{"formula": "chalcopyrite LiInTe₂", "xc": "PET-MAD-S 1.6 (machine-learned potential)", "volume [A^3/atom]": 33.1}
{"formula": "B1 ScN", "xc": "PBE", "volume [A^3/atom]": 11.5, "observed": "volume 10.94 Å³/atom (diffraction)"}
{"formula": "W3MoO12", "sg": "P4", "case": "-2% uniaxial strain along [001]", "xc": "PBE", "volume [A^3/atom]": 14.0}
{"formula": "In₅PAs₂Sb₂", "sg": "Imm2, orthorhombic", "xc": "MACE-MPA-0+D3(BJ) (machine-learned potential)", "volume [A^3/atom]": 30.2}
{"formula": "pyrochlore Lu₂Ti₂O₇", "sg": "Fd3̄m, cubic", "xc": "PBE", "volume [A^3/atom]": 11.7}
{"formula": "LiMnO₂", "sg": "Fddd, orthorhombic", "xc": "PET-OMat-S (machine-learned potential)", "volume [A^3/atom]": 9.7, "observed": "LiMnO2 (Pmmn): volume 9.23 Å³/atom (diffraction)"}
{"formula": "SrSi2", "sg": "P4132", "xc": "PET-OMat-S (machine-learned potential)", "volume [A^3/atom]": 23.5, "observed": "volume 23.26 Å³/atom (diffraction)"}
{"formula": "SrTaNO2", "sg": "Pmc21", "xc": "r2SCAN+SOC", "volume [A^3/atom]": 13.2}
{"formula": "4H hexagonal Ag", "xc": "EAM (force field)", "volume [A^3/atom]": 17.1, "observed": "volume 18.04 Å³/atom (diffraction)"}
{"formula": "CsCl-type InLa", "sg": "Pm3̄m, cubic", "xc": "r2SCAN", "volume [A^3/atom]": 31.0}
{"formula": "LiC", "sg": "Immm, orthorhombic", "case": "+1% biaxial strain in the (010) plane", "xc": "PBEsol+D3(BJ)", "volume [A^3/atom]": 11.1, "observed": "unstrained LiC (Immm): volume 11.99 Å³/atom (diffraction)"}
{"formula": "Ti3CN2", "sg": "Immm", "case": "-2.4% biaxial strain in the (001) plane", "xc": "PET-OMAD-S (machine-learned potential)", "volume [A^3/atom]": 9.2}